Computed values

* ordered In0.5GaAl0.5O3 (space group Cm), +1% biaxial strain parallel to (010): DFT (PBE) me* 0.25 mₑ
* Hf2Ni2GeSi3 (space group Pm), +1% uniaxial strain along [100]: DFT (PBE) longest Si bond length in the first coordination shell 2.365 angstrom, strain averaged over the two transverse directions -0.402 %
* Al2RuBiO6 (space group R3): SevenNet-l3i5 (machine-learned potential) polycrystalline shear modulus in the Voigt-Reuss-Hill approximation 73.28 GPa, VRH Young's modulus 191.3 GPa, single-crystal elastic constant C11 302.0 GPa, single-crystal elastic constant C12 150.3 GPa, single-crystal elastic constant C13 94.70 GPa, single-crystal elastic constant C33 222.6 GPa
* ordered Ta0.5Nb0.5N (space group P-6m2), uniaxial strain ∥ [1-100]: +1.2%: r2SCAN meta-GGA computed VBM–CBM gap 0.0 eV
* CoFeLi2P2 (space group P-4m2), +1% biaxial strain parallel to (001): CHGNet 0.3.0 (machine-learned potential) strain energy Es 0.879 meV per atom, avg. in-plane stress (+ = tension) 1.270 GPa
* NbS2, sheet: DFT (PBE) average DOS within approximately ±0.2 eV of the Fermi level 0.890 states/eV per atom, mean 2D Young's modulus 89.14 N/m
* Sn4GeSi7 (space group Pm), -2% biaxial strain parallel to (001): DFT (PBEsol) strain energy Es 10.43 meV per atom, avg. in-plane stress (+ = tension) -3.432 GPa
* Y5AsSe3Te3 (space group P3m1): rVV10 average DOS within approximately ±0.4 eV of the Fermi level 0.588 states/eV per atom
* AuCs (space group Pm-3m): PET-OMAD-S (machine-learned potential) volume per atom 36 Å³/atom; vs measured: volume = 38.71 Å³/atom (diffraction)
* ordered Mg0.5Cd0.5F2 (space group Cmmm), +3% equibiaxial strain in (010), other strain components zero: HSE06 hybrid DFT computed smallest valence-to-conduction band gap at the same k-point 6.394 eV
* ordered K1.5Na0.5TeO4 (space group P-3m1): r2SCAN meta-GGA (remark: doubtful) hole effective mass (harmonic mean over directions) 3.046 mₑ
* cubic perovskite AlYO3: r2SCAN+rVV10 single-crystal elastic constant C44 167.2 GPa, polycrystalline Poisson's ratio ν (Hill average) 0.217, isotropic aggregate VP 8.913 km s⁻¹, polycrystalline shear wave velocity 5.361 km s⁻¹, Debye temperature (elastic) 821.7 K; vs measured: AlYO3 (Pnma): longitudinal speed of sound = 8.127 km/s (isotropic value from measured K); AlYO3 (perovskite structure, Pnma): transverse speed of sound = 4.57 km/s (polycrystal)